Calculated properties

## Mg2Cd3O5 (R3m)
PBEsol results
density: 5.339 g/cm³
mean distance to the nearest neighbour: 2.073 Å
lattice constant a: 3.412 Å
lattice constant c: 43.11 Å
mean distance from the Cd site to its 4 nearest neighbours: 2.174 Å

## W₂ReO₉ (Cmmm)
PBE results
density: 6.326 g/cm³
mean distance to the nearest neighbour: 1.905 Å
lattice constant a: 7.463 Å
lattice constant b: 12.85 Å
lattice constant c: 3.820 Å
mean distance from the Re site to its 6 nearest neighbours: 1.900 Å

## PbMgSe₂ (R3m)
rev-vdW-DF2 results
density: 5.550 g/cm³
mean distance to the nearest neighbour: 2.668 Å
lattice constant a: 4.179 Å
lattice constant c: 23.11 Å
mean distance from the Mg site to its 4 nearest neighbours: 2.595 Å

## Sr₂BiNbO₆ (I4/m)
PBE results
density: 6.298 g/cm³
mean distance to the nearest neighbour: 2.157 Å
lattice constant a: 5.920 Å
lattice constant c: 8.625 Å
mean distance from the Nb site to its 6 nearest neighbours: 2.003 Å

## CoTl3 (P42/mnm)
PBEsol results
density: 12.54 g/cm³
mean distance to the nearest neighbour: 2.662 Å
lattice constant a: 6.978 Å
lattice constant c: 7.311 Å
mean distance from the Tl site to its first shell of neighbours: 2.722 Å

## CaGe (Cmcm)
PBE results
density: 3.724 g/cm³
mean distance to the nearest neighbour: 2.868 Å
lattice constant a: 4.568 Å
lattice constant b: 10.88 Å
lattice constant c: 4.044 Å
mean distance from the Ca site to its 15 nearest neighbours: 3.539 Å
lab value: a = 4.57, b = 10.832, c = 3.998 Å (single crystal, 200 K, single-crystal X-ray diffraction, on the paper's own axes)

## Al2GaP2As (Imm2)
PBEsol results
density: 3.410 g/cm³
mean distance to the nearest neighbour: 2.377 Å
lattice constant a: 3.912 Å
lattice constant b: 11.73 Å
lattice constant c: 5.529 Å
mean distance from the Al site to its 4 nearest neighbours: 2.394 Å

## GeGaSbS₄ (I4̄m2)
PBEsol results
density: 4.500 g/cm³
mean distance to the nearest neighbour: 2.472 Å
lattice constant a: 5.307 Å
lattice constant c: 10.28 Å
mean distance from the Ga site to its 6 nearest neighbours: 2.563 Å

## Ir₃CoAl₆ (P3m1)
PBEsol results
density: 8.857 g/cm³
mean distance to the nearest neighbour: 2.478 Å
lattice constant a: 4.131 Å
lattice constant c: 10.12 Å
mean distance from the Ir site to its 11 nearest neighbours: 2.639 Å

## wurtzite AlN
PBE results
density: 3.201 g/cm³
mean distance to the nearest neighbour: 1.902 Å
lattice constant a: 3.129 Å
lattice constant c: 5.016 Å
shortest distance from Al to another atom: 1.902 Å
lab value: density = 3.2 g/cm³ (hexagonal), a = 3.111, c = 4.979 Å (wurtzite)

## CuInO₂ (P4mm)
PBE+D3(BJ) results
density: 7.204 g/cm³
mean distance to the nearest neighbour: 2.076 Å
lattice constant a: 3.960 Å
lattice constant c: 3.092 Å
mean distance from the In site to its 4 nearest neighbours: 2.346 Å

## Al₃SbAs₂ (P3m1)
PBEsol results
density: 3.907 g/cm³
lattice constant a: 4.131 Å
mean distance from the Al site to its 4 nearest neighbours: 2.533 Å

## P₂Se₃ (R3̄m)
PBE+D3(BJ) results
density: 4.930 g/cm³
mean distance to the nearest neighbour: 2.547 Å
lattice constant a: 3.610 Å
lattice constant c: 26.76 Å
mean distance from the P site to its 6 nearest neighbours: 2.586 Å

## ordered W₀.₅Mo₀.₅ (R3̄m)
PBEsol results
density: 14.56 g/cm³
mean distance to the nearest neighbour: 2.699 Å
lattice constant a: 2.974 Å
lattice constant c: 12.50 Å
mean distance from the W site to its 6 nearest neighbours: 2.699 Å

## MnFe₃Pd₂Pt₂ (P4mm)
PBE results
density: 12.09 g/cm³
mean distance to the nearest neighbour: 2.689 Å
lattice constant a: 2.756 Å
lattice constant c: 14.92 Å
mean distance from the Pt site to its 12 nearest neighbours: 2.718 Å

## Ni₂AuAg (C2/m), spins alternating (100) planes
PBE results
density: 12.08 g/cm³
mean distance to the nearest neighbour: 2.688 Å